Simulation summary

[hybrid DFT (HSE06)] Mg5CdO6 in P-3m1, #164: theoretical bandgap energy = 4.11 eV
[HSEsol] K2CdSiSe4 in I-42m, #121, in the Ag2CdSiSe4 lattice: theoretical bandgap energy = 2.22 eV
[hybrid DFT (HSE06)] M'-YTaO4 in P2/c, #13, under +3% shear between [010] and [100]: theoretical bandgap energy = 5.77 eV [expt.: YTaO4 (P2/c): optical gap 5.1 eV (at an unstated temperature, from absorption and luminescence, on a powder)]
[WC] Ga3PSb2 in P3m1, #156: theoretical bandgap energy = 0.00 eV
[hybrid DFT (HSE06)] MgSn5 in R32, #155: theoretical bandgap energy = 0.00 eV
[hybrid DFT (HSE06)] Al2AsSb in I-42d, #122, +2.4% biaxial strain parallel to (001): theoretical bandgap energy = 1.60 eV
[DFT (PBEsol)] KGeH3 in R3m, #160: theoretical bandgap energy = 1.71 eV
[hybrid DFT (HSE06)] stannite Ag2ZnSnTe4: theoretical bandgap energy = 0.40 eV
[DFT-LDA] YScGe2O7 in C2, #5, -2.4% biaxial strain parallel to (001), zero out-of-plane strain: theoretical bandgap energy = 4.30 eV
[DFT (PBEsol)] Cs2Na2SIBr in I4mm, #107: theoretical bandgap energy = 2.24 eV
[DD-r2SCANH] lithium niobate-type MgTiO3: theoretical bandgap energy = 5.58 eV [expt.: MgTiO3 (geikielite, R-3): band gap 3.7 eV]
[HISS] InGa2As3 in C2/m: theoretical bandgap energy = 0.88 eV